First-principles data

With PBE, we obtain for KBa2IO6 (P21/c) a magnetic moment of 0.00 Bohr magnetons per atom.

With r2SCAN+rVV10, we obtain for Cu2HgS2 (C2/m) a mass density of 6.58 g/cm^3, an energy above the lowest-energy combination of other phases of 57 meV per atom and a cohesive energy (E_coh) of 3.22 eV/atom.

Calculations on GaV (Pmma) with r²SCAN yield a magnetic moment of 0.00 Bohr magnetons per atom.

With r2SCAN+rVV10, we obtain for Ag2BaCsTe4 (I4mm) (no spin) an enthalpy of formation of -0.88 eV/atom.

With PBE+U, we obtain for MnO5V2 (P-1) a mass density of 4.50 g/cm^3.

Calculations on Ba4SrCdBi4 (I222) with PBEsol yield a calculated band gap of 0.56 eV.

Calculations on NaO6RuTe (R3) with r²SCAN yield an average volume per atom of 11.6 A^3/atom.

Calculations on LaSe4U2 (I-42d) with PBE yield an average volume per atom of 24.6 A^3/atom.

Calculations on NiO6RhSr2 (C2/m) with r2SCAN+U yield an average volume per atom of 12.7 A^3/atom.

Calculations on AsNiV (Pnma) with PBE yield a K_0 of 176 GPa.

With r²SCAN, we obtain for Cs10Cu9Br6Cl14 (Immm) an average volume per atom of 31.9 A^3/atom.

Calculations on SSeU (P-62m) with r²SCAN yield a mass density of 8.73 g/cm^3, an energy above the lowest-energy combination of other phases of 22 meV per atom, a cohesive energy (E_coh) of 5.35 eV/atom and a DOS(E_F) of 0.12 per eV per atom.

Calculations on NaLaGe (Pnma) with r²SCAN yield a shear modulus of 27 GPa and an elastic modulus (E) of 66 GPa.

Calculations on NiP2Rb2 (Pnma) with HSE06 yield a calculated minimum direct energy gap of 2.23 eV.

With r2SCAN, static, by perturbation theory, we obtain for BiCdIO2 (I4mm) a static Kurtz–Perry coefficient d_KP of 6.95 pm/V and a max. static d_eff (all polarizations parallel) of 14.44 pm/V.

With PBE, we obtain for Ge3Pd4Ti2 (Amm2) an enthalpy of formation of -0.57 eV/atom.

Calculations on NpRh3 (Pm-3m) with PBE yield a max. atomic moment of 2.40 μB, a magnetization of 0.26 T, a spin polarization ratio at the Fermi energy (absolute value) of 63 % and a magnetic energy difference ΔE = E_other − E_FM (lowest-energy other order) of 10 meV per magnetic atom.

With r²SCAN, we obtain for Ni3Ti (P6_3/mmc) a mass density of 8.17 g/cm^3, an energy above the lowest-energy combination of other phases of 6 meV per atom, a cohesive energy (E_coh) of 5.12 eV/atom and a DOS(E_F) of 0.21 per eV per atom.

With r2SCAN linear response, we obtain for AsLiMn (P4/nmm) (transition: Néel) a paramagnetic Curie temperature θ_p from linear-response theory of -3119 K.

With r²SCAN, we obtain for CrCsI6Mn (Cmcm) an enthalpy of formation of -0.73 eV/atom.

Calculations on Ca3PbSe4 (P4/mmm) with HSE06 yield a calculated band gap of 1.50 eV.

Calculations on Mg2CdWO6 (R3) with r²SCAN yield an average volume per atom of 11.3 A^3/atom.

With r2SCAN+rVV10, we obtain for AlSbO3 (P-31c) an average volume per atom of 13.9 A^3/atom.

With r2SCAN+rVV10, we obtain for Ag3Bi2Rb3 (R-3m) a mass density of 6.13 g/cm^3, an energy above the lowest-energy combination of other phases of 8 meV per atom and a cohesive energy (E_coh) of 2.44 eV/atom.

Calculations on MgCu2-type Al2Sr (Fd-3m) with r²SCAN yield an average volume per atom of 23.5 A^3/atom.

Calculations on α-CrF4 with r2SCAN+rVV10 yield a calculated band gap of 1.16 eV.

With r²SCAN, we obtain for F2MnNa2O4S (C2/c) a mass density of 3.17 g/cm^3, an energy above the lowest-energy combination of other phases of 22 meV per atom and a cohesive energy (E_coh) of 4.37 eV/atom.

Calculations on BaCoN (P6_3/mmc) (transition: Néel) with r2SCAN linear response yield a paramagnetic Curie temperature θ_p from linear-response theory of -1018 K, a linear-response magnon bandwidth W of 463 meV and a spin-wave velocity (linear response) of 247.6 km s⁻¹.

With r²SCAN, we obtain for Au3La3Sb4 (I-43d) a magnetic moment of 0.00 Bohr magnetons per atom.

With r2SCAN+rVV10, we obtain for BCsOS (Pnma) an average volume per atom of 23.2 A^3/atom.

With r²SCAN, we obtain for Fe2IrPd (I4/mmm) an enthalpy of formation of -0.12 eV/atom.

Calculations on NiTa2 (I4/mmm) (no spin) with PBE yield an average volume per atom of 15.8 A^3/atom. As measured, NiTa2 (I4/mcm) has a volume of 15.55 Å³/atom (diffraction).